Calculated properties

anti-K2NiF4-type Ca4Bi2O, +4.5% shear deformation between [100] and [001]
functional: DSH
calculated smallest direct gap: 2.009 eV

Sr2AuSb (Fm-3m)
functional: MN12-SX
calculated smallest direct gap: 1.343 eV

rhombohedral BaSb2Al2O7 (#155), under uniaxial strain of +1.2% in the [11-20] direction
functional: hybrid DFT (HSE06)
calculated smallest direct gap: 4.716 eV

monoclinic Cu4Cd2SiGeS8 (#6)
functional: r2SCAN+rVV10
calculated smallest direct gap: 1.091 eV

Al5AsSb4 (R3m), +1% uniaxial strain along [1-100]
functional: DD-r2SCANH+SOC
calculated smallest direct gap: 1.045 eV

rhombohedral PbSnSSe (#160), at 1.5 GPa
functional: DFT (r2SCAN)
remark: doubtful: the gap is so narrow that the bands may be crossed or inverted
calculated smallest direct gap: 0.092 eV

monoclinic POFCl2 (#14), at 2 GPa
functional: evGW0@PBEsol
calculated smallest direct gap: 9.131 eV

trigonal BaInP (#156), in the SrInP lattice
functional: DFT (r2SCAN)
calculated smallest direct gap: 0.668 eV

orthorhombic Rb2K2SeS (#31), ε_biax = -0.5% in the (010) plane
functional: CAM-B3LYP
calculated smallest direct gap: 5.712 eV

rhombohedral Li2ScO6I (#148), at 8 GPa
functional: hybrid DFT (HSE06)
calculated smallest direct gap: 5.154 eV

cubic HfRuTe (#216)
functional: AM05
remark: doubtful: the gap is so narrow that the bands may be crossed or inverted
calculated smallest direct gap: 0.093 eV

cubic AlNbO4 (#216)
functional: r2SCANh
calculated smallest direct gap: 6.467 eV

orthorhombic ScSbO4 (#65)
functional: QSGW
calculated smallest direct gap: 4.829 eV

monoclinic Mg4VSbAs6 (#8), in the Mg4VPAs6 lattice
functional: revM11
remark: doubtful
calculated smallest direct gap: 5.590 eV

hexagonal CsZnP (#194)
functional: TASK
calculated smallest direct gap: 2.226 eV

tetragonal Ag2CdSiTe4 (#121)
functional: r2SCAN0
calculated smallest direct gap: 1.918 eV

tetragonal BaMg2Sb2 (#139)
functional: B1WC
calculated smallest direct gap: 1.413 eV

MgBi2O6 (P42/mnm), -1% biaxial strain in the (001) plane
functional: hybrid DFT (HSE06)
calculated smallest direct gap: 1.249 eV
energy relative to the unstrained cell: 1.868 meV/atom
mean in-plane stress, positive in tension: -2.388 GPa
experiment: unstrained MgBi2O6 (trirutile, P42/mnm): band gap = 1.66 eV (powder, UV-Vis diffuse reflectance)

triclinic Pb2HfZrO6 (#1)
functional: hybrid DFT (HSE06)
calculated smallest direct gap: 3.937 eV

In4GaAs5 (I-4)
functional: hybrid DFT (HSE06)
calculated smallest direct gap: 0.527 eV
hole mass (harmonic mean over directions): 0.077 m_e
experiment: In0.8Ga0.2As (alloy, zinc blende, F-43m): band gap = 0.55 eV (film, 77 K, photoluminescence)

H4PbNCl3 (R3), at 4 GPa
functional: DFT (PBEsol)
calculated smallest direct gap: 2.611 eV

B1 KF, ε_biax = -0.8% in the (111) plane
functional: DFT (r2SCAN)
calculated smallest direct gap: 6.948 eV
experiment: unstrained KF (NaCl structure, Fm-3m): band gap = 11.0 eV (approximate value)

LaCdAsO (P4/nmm)
functional: hybrid DFT (HSE06)
calculated smallest direct gap: 1.826 eV

anatase TiO2, under uniaxial strain of +1.5% in the [100] direction
functional: DFT (PBEsol)
calculated smallest direct gap: 2.404 eV
experiment: unstrained TiO2 (anatase, I41/amd): smallest direct gap = 3.5 eV

zinc-blende ZnS (F-43m), -3% uniaxial strain along [001]
functional: r2SCANh
calculated smallest direct gap: 3.321 eV
experiment: unstrained ZnS (sphalerite, F-43m): band gap = 3.6 eV (at Γ)

CaGe4O9 (C2), +1% biaxial strain in the (010) plane, other dimensions held
functional: hybrid DFT (HSE06)
calculated smallest direct gap: 5.037 eV

orthorhombic ordered Ga0.5Al0.5N (#59), +3% shear deformation between [010] and [001]
functional: DFT (PBEsol)
calculated smallest direct gap: 2.202 eV

rhombohedral CsScSe2 (#166), in the CsScS2 lattice
functional: hybrid DFT (HSE06)
calculated smallest direct gap: 2.934 eV

tetragonal In6ZnGeN8 (#111), in the Sc6ZnGeN8 lattice
functional: GW (G0W0 from HSE06)
calculated smallest direct gap: 0.768 eV

orthorhombic In3AlP3As (#38), ε_biax = -2.4% in the (010) plane
functional: hybrid DFT (HSE06)
calculated smallest direct gap: 1.632 eV

monoclinic Cu2GeS3, uniaxial strain ∥ [001]: +1.6%, transverse dimensions constant
functional: hybrid DFT (HSE06)
calculated smallest direct gap: 1.151 eV
experiment: unstrained Cu2GeS3 (Cc): band gap = 1.59 eV (exciton photoluminescence)

KNaLi2Se2 (P4mm), on the lattice of KNaLi2S2
functional: hybrid DFT (HSE06)
calculated smallest direct gap: 3.487 eV